In3AlAs2Sb2 (space group P3m1, #156), at 2 GPa by GAM => V/N 31 Å³/atom
strontium europium iridium germanide SrEuIr4Ge4 (space group Cmmm, #65) by HSE06 => V/N 19 Å³/atom
thortveitite (Sc2Si2O7) (space group C2/m) by r²SCAN+D3(BJ)-ATM => V/N 11 Å³/atom; vs observed: volume = 11.47 Å³/atom (diffraction)
CsMgTlF4 (space group I4mm) by vdW-DF-cx => V/N 18 Å³/atom
MgCd3SeTe3 (space group P3m1) by r2SCAN => V/N 33 Å³/atom
Hf2PtS5Se (space group P3m1, #156), +2% uniaxial strain along [1-100] by HSE06+D3(BJ) => V/N 20 Å³/atom
cesium rubidium lead fluoride CsRbPb2F6 (space group Pm, #6) by WC => V/N 24 Å³/atom
lead silicide PbSi9 (space group Imm2, #44) by GFN1-xTB (tight binding) => V/N 24 Å³/atom
calcium tin telluride CaSnTe2 (space group C2/m, #12) by LDA => V/N 31 Å³/atom
Ca-Cd-Al compound Ca2CdAl7 (space group P4mm, #99) by r2SCAN => V/N 21 Å³/atom
LuOF (lutetium oxyfluoride) (space group R-3m, #166) by HSE06 => V/N 13 Å³/atom
barium tin niobium oxide Ba2SnNbO6 (space group Fm-3m, #225) by vdW-DF-cx => V/N 15 Å³/atom
Cd3ZnSe4 (space group R3m), at 4 GPa by r2SCAN => V/N 26 Å³/atom
TiAuAl (space group I4mm) by PBEsol => V/N 16 Å³/atom
Pt4Si3Ge (space group Pm) by r²SCAN+SOC => V/N 15 Å³/atom
CuC2N3 (copper(I) dicyanamide) (space group Cmcm, #63) by rev-vdW-DF2 => V/N 13 Å³/atom
BeAg2SiTe4 (space group I-4, #82) by PBEsol => V/N 27 Å³/atom
Al5As2Bi3 (space group R3m, #160) by PET-OMat-S (machine-learned potential) => V/N 29 Å³/atom
AgF3 (silver trifluoride) (space group P6322, #182) by r²SCAN+D3(BJ)+SOC => V/N 13 Å³/atom
Ti3Sn2S5Se5 (space group P3m1, #156) by HSE06+D3(BJ) => V/N 21 Å³/atom
WNb6Pd (space group I4/mmm) by r2SCAN => V/N 17 Å³/atom
CdZn5O6 (space group Pmm2) by r²SCAN-L => V/N 13 Å³/atom
Bi2O3 (bismuth trioxide) (space group Fdd2, #43) by PBEsol => V/N 24 Å³/atom; vs observed: Bi2O3 (P-421c): volume = 16.91 Å³/atom (diffraction)
YSi2TaSe8 (space group I-4m2) by MACE-MPA-0 (machine-learned potential) => V/N 26 Å³/atom